Simulation summary

When La2RhCuC (space group P4/mmm) is calculated with vdW-DF2, the V/N is 23.5 A^3/atom.
When Cu2NiZrO4 (space group P2/m) is calculated with PBEsol+DMFT, the largest long-lived d-shell local moment in the paramagnetic state is 1.881 Bohr magnetons and the maximum equal-time d-shell moment is 1.919 Bohr magnetons.
We ran r2SCAN on BaSrH3Br (space group C2/m) and found that its static εr is 11.3.
We ran PET-OMAD-S (machine-learned potential) on ScV5 (space group Cmmm) and found that its ΔEf is 0.18 eV atom⁻¹.
When V3Pd4 (space group P6/mmm) is calculated with r2SCAN, the room-temperature resistivity is 32.3 μΩ-cm.
We ran HSEsol on LiCu2VS3Se (space group Cm) (remark: doubtful) and found that its effective mass of electrons is 1.80 mₑ.
When VCuAl (space group I4mm) is calculated with WC, the V/N is 12.9 A^3/atom.
When La3LuO6 (space group P3m1) (at 20 GPa) is calculated with r²SCAN-L, the calculated direct gap Eg,dir is 4.063 eV.
When MoPd3 (space group Pmmn) is calculated with HISS, the mean density of states in a window of roughly ±0.2 eV centred on EF is 0.485 states/eV per atom.
When RuNi2Cu (space group P-6m2) (+1% biaxial strain in the (11-20) plane, other dimensions held) is calculated with LDA, the mean density of states in a window of roughly ±0.2 eV centred on EF is 1.103 states/eV per atom and the Fermi velocity averaged over the Fermi surface is 3.138 10⁵ m/s.
When AgTlTe (space group P4/nmm) is calculated with WC, the hole effective mass (harmonic mean over directions) is 0.435 mₑ.
We ran HSE06 on PbBrI (space group P21/m) (ε_biax = +2% in the (100) plane) and found that its calculated band gap Eg is 3.11 eV.
We ran LMBJ on ordered MgS0.5Se0.5 (space group I-42d) (ε_biax = -3% in the (001) plane) and found that its calculated band gap Eg is 4.49 eV.
We ran LDA on WFe2 (space group Fd-3m) and found that its total magnetic moment per atom is 0.67 Bohr magnetons per atom.
We ran rVV10 on MoV2S6 (space group R-3) (+0.8% uniaxial strain along [11-20]) and found that its mean strain normal to the load axis is -0.231 %.
We ran PBEsol+DMFT on HfTiNbPd (space group Cmm2) and found that its largest long-lived d-shell local moment in the paramagnetic state is 0.163 Bohr magnetons, its maximum equal-time d-shell moment is 1.771 Bohr magnetons and its quasiparticle mass enhancement factor m*/mb is 1.131.
We ran optB88-vdW on BaPtPb3 (space group I4mm) and found that its ΔEf is -0.45 eV atom⁻¹.
When YAuSn (space group P63mc) is calculated with r2SCAN, the theoretical density is 9.511 g/cm3, the ⟨dNN⟩ is 2.865 Å, the lattice parameter a is 4.669 Å, the c-axis lattice parameter is 7.482 Å and the ⟨d⟩ from the Sn site to its 3 NNs is 2.806 Å. In experiments on it, a = 4.636 Å (X-ray diffraction).
We ran PBEsol on In2B2N2SbAs (space group Cm) and found that its lowest q = 0 optical phonon frequency ν_opt (minus sign if imaginary) is 73.30 cm^-1.
When LaMg6Al2 (space group P4/mmm) is calculated with r2SCAN (remark: doubtful), the mean density of states in a window of roughly ±0.2 eV centred on EF is 0.340 states/eV per atom.
We ran AM05 on Hf4PdZn (space group Cmmm) and found that its mean density of states in a window of roughly ±0.2 eV centred on EF is 0.475 states/eV per atom.
We ran PBEsol on Mg2Sc2Cu (space group I4/mmm) (uniaxial strain ∥ [100]: -1%) and found that its mean density of states in a window of roughly ±0.2 eV centred on EF is 0.896 states/eV per atom.
When TiCd2Sn (space group P4/mmm) is calculated with HSE06, the mean density of states in a window of roughly ±0.2 eV centred on EF is 0.323 states/eV per atom, the Fermi velocity averaged over the Fermi surface is 6.339 10⁵ m/s, the modulus of rigidity (Hill average) is 40.00 GPa, the aggregate Young's modulus Y (VRH) is 103.8 GPa, the elastic tensor component C11 is 146.9 GPa and the elastic tensor component C12 is 63.97 GPa.
When TaNbWSi6 (space group P2) is calculated with PBEsol, the Debye characteristic temperature from elastic data is 592.7 K.